Computed values

Crystal; Symmetry; Case; Functional; Remark; Highest-frequency Γ mode without LO–TO splitting [cm⁻¹]; experimental value
iron cobalt silicide (Fe2CoSi); P4/mmm, tetragonal; -; GGA-PBE; without LO-TO splitting; 342; -
InSbSTe2; -; free-standing 2D crystal, constrained to the BiSbSTe2 lattice; SevenNet-l3i5+D3(BJ) (machine-learned potential); without LO-TO splitting; 246; -
ordered W0.5Mo0.5SSe; P-6m2, hexagonal; -; PET-OMat-S+D3(BJ) (machine-learned potential); without LO-TO splitting; 420; -
GaAlNP; P-6m2, hexagonal; -; SevenNet-0 (machine-learned potential); without LO-TO splitting; 512; -
copper aluminum telluride (CuAlTe2); P3m1, trigonal; under biaxial strain of -1% in the (0001) plane; DFT-LDA; without LO-TO splitting; 371; -
Ag5PS4I2; Amm2, orthorhombic; under biaxial strain of +2% in the (001) plane; GGA-PBEsol; without LO-TO splitting; 484; -
Ga2Al2N3Sb; P3m1, trigonal; -; PET-OMat-S (machine-learned potential); without LO-TO splitting; 699; -
Mg3Se2S; Imm2, orthorhombic; -; PET-OMAD-S (machine-learned potential); without LO-TO splitting; 324; -
alpha-CaF2; -; -; GGA-PBE; without LO-TO splitting; 306; highest zone-centre phonon 320 cm⁻¹ (fluorite, Raman spectroscopy)
tantalum selenide (TaSe2); -; free-standing 2D crystal, uniaxial strain of +1.5% parallel to the shortest primitive vector; r²SCAN; without LO-TO splitting; 257; -
AgTlSTe; P1; -; PET-OMat-S (machine-learned potential); without LO-TO splitting; 239; -
antifluorite Li2S; Fm-3m; +3.6% biaxial strain in the (110) plane, other dimensions held; GGA-PBE; without LO-TO splitting; 356; unstrained Li2S (Fm-3m): highest zone-centre phonon 373 cm⁻¹ (powder, Raman spectroscopy)
rocksalt ZrN; -; under biaxial strain of +3% in the (001) plane; GGA-PBE; without LO-TO splitting; 498; -
lead zinc sulfide (Pb2ZnS3); P3m1, trigonal; -; MACE-MPA-0 (machine-learned potential); without LO-TO splitting; 273; -
ZrTa2 intermetallic; I4/mmm, tetragonal; -1.5% uniaxial deformation along [001]; EAM (force field); without LO-TO splitting; 178; -
niobium phosphide (NbP); P-6m2, hexagonal; -; optB88-vdW; without LO-TO splitting; 352; NbP (non-centrosymmetric body-centred tetragonal (NbAs type), I41md): highest zone-centre phonon 389.2 cm⁻¹ (single crystal, 300 K, polarized micro-Raman)
L12 Pt3Ag; Pm-3m; -; r²SCAN; without LO-TO splitting; 198; -
tantalum oxide (Ta2O5); Cmmm, orthorhombic; -; PET-OMAD-S (machine-learned potential); without LO-TO splitting; 828; -
PdPt intermetallic; P4/mmm, tetragonal; constrained to the NiPt lattice; EAM (force field); without LO-TO splitting; 259; -
zincblende CdO; -; -; CHGNet 0.3.0 (machine-learned potential); without LO-TO splitting; 316; CdO (rocksalt, Fm-3m): highest zone-centre phonon 262 cm⁻¹ (infrared measurements)
GeSi5; P3m1, trigonal; under biaxial strain of +2.25% in the (0001) plane; GGA-PBEsol; without LO-TO splitting; 486; -
CaCdGeP2; P6_3mc, hexagonal; -; GGA-PBEsol; without LO-TO splitting; 305; -
rock-salt CsCl; Fm-3m; -; DFT-LDA; without LO-TO splitting; 121; CsCl (Pm-3m): highest zone-centre phonon 101 cm⁻¹ (film, far-infrared transmission)
Sn3SSe5; R3, rhombohedral; -; PET-OMAD-S+D3(BJ) (machine-learned potential); without LO-TO splitting; 277; -